Calculations on neutral C_Ge in Si4GeC3 (space group P-43m, no. 215) (32-atom cell, from the pure elements) with SCAN (remark: doubtful: it includes the strain energy of another functional's geometry) yield an E_f of -3.1 eV. Calculations on SnTiO4 (space group Cmmm) with SevenNet-l3i5 (machine-learned potential) yield an atomic volume of 12 Å^3/atom. Calculations on In2GaSe3 (space group P1, no. 1) with PET-MAD-S 1.6+D3(BJ) (machine-learned potential) yield an enthalpy of formation of -0.7 eV per atom. Calculations on the (100) face of HfZrN2 (space group Pmmn, no. 59) (6.3 Å film) with PBE yield a calculated E_g of 0.0 eV. Calculations on a neutral Fe-on-Co antisite in CoFe (space group Cmmm) (32-atom cell, Co-rich) with MACE-MPA-0 (machine-learned potential) yield an E_f of 0.0 eV. With r2SCAN, we obtain for the (100) face of BAl2P2As (space group Imm2, no. 44) (9.2 Å film) a conduction band minimum below the vacuum level of 4.6 eV. With PBE, we obtain for the (10-10) surface of α-Ta2C (space group P-3m1) (13.4 Å film) a DOS within ~0.2 eV of E_F of 0.602 states/eV per atom. With PBE, we obtain for rock-salt CaSe a calculated E_g of 2.1 eV. Measurements on it find a band gap of 3.85 eV (NaCl type, single crystal, 2 K, indirect, X conduction band to Gamma valence band). Calculations on the (010) face of In4O3Te3 (space group Cm, no. 8) (4.2 Å film) with r2SCAN yield an ionization potential (IP) of 5.9 eV. With PBEsol, we obtain for TiNbRu2 (space group P4/mmm, no. 123) an a-axis lattice constant of 3.057 Å, a cell parameter along the c axis of 6.311 Å, a density of 9.657 g/cc, a mean nearest-neighbour distance of 2.651 Å and a shortest interatomic contact of 2.625 Å. With PBE, we obtain for the (10-10) face of hcp Ag (4.9 Å film) (remark: doubtful: it includes the strain energy of another functional's geometry) a surface energy of 0.7 J m-2. In experiments on Ag (Fm-3m), the mean surface energy is 1.14 J/m² (crystal-vapor). With MACE-MPA-0 (machine-learned potential), we obtain for neutral V_Rb in perovskite-type RbNbO3 (space group Amm2, no. 38) (30-atom cell, from the pure elements) an E_f of 3.3 eV. Calculations on the (100) face of rutile TiO2 (4.6 Å film) with HSE06 yield an ionization potential (IP) of 9.1 eV. Measurements on TiO2 (P42/mnm) find an ionisation energy of 8.2 eV ((110) face). Calculations on the (010) face of IrPtGeSi (space group P2_1/m, no. 11) (5.5 Å film) with PBE yield a surface energy of 1.6 J m-2. Calculations on chalcopyrite-type ZnGeP2 with HSEsol yield a calculated widest gap in the density of states around E_F of 1.820 eV and a calculated gap between the highest occupied and lowest unoccupied levels of 1.820 eV. Experiment gives it a band gap of 2.2 eV. With PBEsol, we obtain for a 2D slab of AlP an ionization potential (IP) of 5.4 eV.